DFT results

| Crystal | Space group | System | Functional | Result | experiment |
|---|---|---|---|---|---|
| KNi2P2 | I4/mmm, no. 139 | (001) surface plane, spin-unpolarized | PBE | vacuum work function 1.04 eV | - |
| Cs2SiTeSe2 | C2/m, no. 12 | - | r²SCAN | D_calc 3.98 g/cm³; E_compound − E_competing phases 15 meV per atom; E_coh per atom 3.29 eV per atom | - |
| Hf3Be4H | Imm2, no. 44 | - | r²SCAN | formation energy from the elements -0.24 eV per atom | - |
| RbKSiF6 | F-43m, no. 216 | site: Rb | an estimate of Eu²⁺'s light (r2SCAN+U ΔSCF and a learned potential's force constants, scaled to measurement) | Eu²⁺ 5d-4f PL energy (est.) 3.71 eV | - |
| Hf2IrAl3 | R-3m, no. 166 | - | r²SCAN | magnetic moment per atom 0.00 μB/atom | - |
| h-BN:C,O,Be (C on B site (0,0) and N site (1,1), O on N site (2,0), Be on B site (2,1)) | - | - | r2SCAN Berry phase and orbital centroids | change in permanent dipole moment Δμ 16.6 D | - |
| Zn4SiTe6 | P-421m | - | HSE06 | calculated bandgap energy 1.98 eV | - |
| Hf2Ga | I4/mcm, no. 140 | - | r2SCAN+rVV10 | average volume per atom 19.4 Å3/atom | volume = 19.74 Å³/atom (diffraction) |